Calculated properties

Calculations on NaCaLaH<sub>6</sub> (#143) with HISS yield a calculated smallest direct gap of 5.058 eV and a hole mass (harmonic mean over directions) of 1.464 m_e.
With LDA, we obtain for K2ZrO3 (Cmmm) a calculated smallest direct gap of 2.350 eV.
With BEEF-vdW, we obtain for Cs2SnBrCl3I2 (Fmm2) (+1% biaxial strain in the (100) plane) a calculated smallest direct gap of 1.176 eV.
Calculations on CaMgTl2BrCl5 (P1) (at 4 GPa) with LDA yield a calculated smallest direct gap of 3.274 eV.
Calculations on GaAl<sub>3</sub>BAs<sub>5</sub> (#160) (+1.5% (0001) biaxial strain) with DD-r²SCANH+SOC yield a calculated smallest direct gap of 0.752 eV.
With HSE03, we obtain for BaCdCO3F2 (P63/m) (on the lattice of BaZnCO3F2) a calculated smallest direct gap of 5.392 eV.
Calculations on ordered SnPbSTe<sub>0.5</sub>Se<sub>0.5</sub> (#6) (+2.4% strain applied along the [100] axis) with HSE06 yield a calculated smallest direct gap of 1.353 eV.
Calculations on Be3PbS3Se (P3m1) with HSE06 yield a calculated smallest direct gap of 1.294 eV.
Calculations on InGa3Al2P6 (Pmm2) with HSE06 yield a calculated smallest direct gap of 2.094 eV.
With HSE06, we obtain for MgCu<sub>2</sub>SiSeTe<sub>3</sub> (#8) (+2.25% (001) biaxial strain) a calculated smallest direct gap of 1.550 eV, an energy relative to the unstrained cell of 5.219 meV/atom and a mean in-plane stress, positive in tension of 1.374 GPa.
Calculations on YLu<sub>2</sub>F<sub>3</sub>Br<sub>6</sub> (#12) with r²SCAN+D3(BJ) yield a calculated smallest direct gap of 4.326 eV.
With GW (G₀W₀@HSE06), we obtain for LaPbSbO<sub>6</sub> (#149) (external pressure of 15 GPa) a calculated smallest direct gap of 4.962 eV.
With HSE06, we obtain for Li3PTeSe3 (Cm) (+1.5% biaxial strain in the (100) plane, other dimensions held) a calculated smallest direct gap of 2.586 eV.
With optB88-vdW, we obtain for HfTi<sub>2</sub>GeC<sub>4</sub> (#156) a calculated smallest direct gap of 0.992 eV.
With PBEsol, we obtain for ordered Cd<sub>0.75</sub>Hg<sub>0.25</sub>S<sub>0.5</sub>Se<sub>0.5</sub> (#160) (+3.38% shear deformation between [0001] and [11-20]) (remark: doubtful: the gap is so narrow that the bands may be crossed or inverted) a calculated smallest direct gap of 0.057 eV.
Calculations on CsNaCdS<sub>2</sub> (#119) with r²SCAN+D3(BJ) yield a calculated smallest direct gap of 2.264 eV.
Calculations on Ba<sub>2</sub>LuVO<sub>6</sub> (#225) (fixed Ba<sub>2</sub>ScVO<sub>6</sub> cell) with vdW-DF-C09 yield a calculated smallest direct gap of 1.660 eV.
Calculations on ordered In<sub>0.75</sub>Ga<sub>0.25</sub>Te<sub>0.5</sub>Se<sub>0.25</sub>S<sub>0.25</sub> (#8) (+6.75% shear deformation between [001] and [010]) with DD-RSH-CAM yield a calculated smallest direct gap of 1.451 eV.
With HSE06, we obtain for CdMg4SSe4 (Imm2) a calculated smallest direct gap of 3.089 eV.
Calculations on Ba<sub>4</sub>Hf<sub>3</sub>O<sub>10</sub> (#139) (external pressure of 2 GPa) with HSE06 yield a calculated smallest direct gap of 5.305 eV.
Calculations on Al2PAs (P-4m2) (at 4 GPa) with PBE0-1/3 yield a calculated smallest direct gap of 3.243 eV.
Calculations on ScBa<sub>2</sub>TaO<sub>6</sub> (#38) with MS1 yield a calculated smallest direct gap of 2.404 eV. As measured, ScBa2TaO6 (Fm-3m) has a band gap of 4.66 eV (powder, diffuse reflectance).
With LDA, we obtain for CNH<sub>6</sub>F (#160) (under biaxial strain of +1.5% in the (0001) plane, other dimensions fixed) a calculated smallest direct gap of 6.460 eV.
Calculations on ordered CdS<sub>0.75</sub>Se<sub>0.125</sub>Te<sub>0.125</sub> (#160) (+2% strain applied along the [0001] axis) with HSE06 yield a calculated smallest direct gap of 0.435 eV, an energy relative to the unstrained cell of 2.340 meV/atom and a uniaxial stress, positive in tension of 1.415 GPa.